First-principles data

In2Sn3AgAu2 (C222, orthorhombic) (on the lattice of Au2Ni3AgIn2) was studied in r²SCAN (remark: without LO-TO splitting), where its highest Γ-point phonon frequency equals 289 cm-1.
Within GGA-PBEsol, Sc2C (R-3m) is found to have an in-plane ρλ product of 12.99 10⁻¹⁶ Ω m² and a ρλ figure of merit for c-axis transport of 84.43 10⁻¹⁶ Ω m².
MoHfSe3Te (P3m1, trigonal) was studied in LDA (remark: doubtful: it includes the strain energy of another functional's geometry), where its formation energy per atom equals -0.7 eV per atom.
ErPdBi (F-43m) was studied in HSE, where its minimum optical phonon frequency ω_min at the Γ point (imaginary modes negative) equals 119.0 cm-1.
Within r²SCAN, InLiC (F-43m, cubic) is found to have a formation energy per atom of 0.3 eV per atom.
When unstrained SiC (2H, P63mc) is measured, the refractive index is 2.6686 (at 500 nm). When unstrained SiC (P63mc) is measured, the electronic permittivity is 6.84 (along c, long-wavelength limit of Cauchy fit to measured indices). Within GGA-PBEsol, 2H-SiC (+6.75% shear strain between [11-20] and [1-100]) is found to have a minimum optical phonon frequency ω_min at the Γ point (imaginary modes negative) of 247.6 cm-1, a mean electronic dielectric constant ε_∞ of 7.205 and a static refractive index n(0) averaged over directions of 2.684.
CaC2-type SrC2 (-3% biaxial strain in the (001) plane) was studied in r²SCAN, where its calculated E_g (direct) equals 2.603 eV.
Hg4PbS4Se (R3m, rhombohedral) was studied in GGA-PBEsol, where its mean atomic volume equals 27 Å³/atom.
Nb2Hf2TiTaSi4 (P2/m, monoclinic) was studied in HSE, where its formation energy per atom equals -0.9 eV per atom.
Within r2SCAN+rVV10, ordered Sn0.25Ge0.75Se0.5Te0.5 (R3m, rhombohedral) is found to have an average electron effective mass of 0.30 m_0.
Within rVV10, PbAtI (Cm, monoclinic) is found to have a mean atomic volume of 44 Å³/atom.
BiY6O12 (R-3, rhombohedral) (-3% biaxial strain in the (11-20) plane) was studied in r²SCAN, where its N(E) within ~0.4 eV of E_F equals 0.524 states/eV per atom, its E_strain equals 20.16 meV per atom and its ⟨σ_∥⟩ (tension positive) equals -7.996 GPa.